Computed values

HfYB₄ in P6/mmm, #191 by r²SCAN+rVV10 -> calculated band gap 0.00 eV
β-tellurium trioxide, +2.4% biaxial (0001) strain at constant perpendicular cell length by MN12-SX -> calculated band gap 2.90 eV; vs measured: unstrained TeO3 (VF3-type rhombohedral (phase I, beta-TeO3), R-3c): band gap 3.25 eV (powder)
NbWTa in Amm2, #38 by SevenNet-0 (machine-learned potential) -> volume per atom 17.5 Å3/atom
Sc2TiPt3 in Immm by HSE06 -> enthalpy of formation -1.31 eV atom⁻¹
Ir₇Fe in Fm3̄m, #225 by LDA (remark: not the ground state) -> spin polarisation in the vicinity of the Fermi level 18.08 %, maximum site-projected spin moment 2.078 Bohr magnetons
TlCl2Br in Cm, at 4.5 GPa by r²SCAN+D3(BJ) -> volume per atom 24.9 Å3/atom
L12 NiPt3 in Pm-3m by HSE06 (remark: doubtful) -> lowest Γ-point phonon frequency excluding acoustic modes (imaginary reported as negative) 116.4 cm^-1
RhIr₂Fe in I4̄m2, #119 by mBEEF -> total magnetic moment per atom 0.87 μB/atom